{"compound": "double perovskite InO6SbSr2", "method": "r²SCAN", "volume [Å³/atom]": 13.4}
{"compound": "NaTaO3 (sodium tantalum oxide)", "space_group": "No. 160", "method": "r²SCAN", "volume [Å³/atom]": 12.3, "measured": "NaTaO3 (Pnma): volume = 11.74 Å³/atom (diffraction)"}
{"compound": "F3KO9Ta4", "space_group": "No. 198", "method": "r²SCAN", "volume [Å³/atom]": 17.4}
{"compound": "NaVO3 (sodium trioxovanadate(V))", "space_group": "No. 9", "method": "r²SCAN", "volume [Å³/atom]": 11.0, "measured": "NaVO3 (Pnma): volume = 13.85 Å³/atom (diffraction)"}
{"compound": "BiCsO3Sr", "space_group": "No. 164", "method": "r²SCAN", "volume [Å³/atom]": 21.1}
{"compound": "TlInSe2 (thallium indium diselenide)", "space_group": "No. 194", "method": "r²SCAN", "volume [Å³/atom]": 27.3, "measured": "TlInSe2 (I4/mcm): volume = 27.77 Å³/atom (diffraction)"}
{"compound": "Co2AlB2", "space_group": "Cmmm", "method": "GGA-PBEsol", "volume [Å³/atom]": 8.8}
{"compound": "CdInLuSe3", "space_group": "No. 63", "method": "r²SCAN+rVV10", "volume [Å³/atom]": 26.6}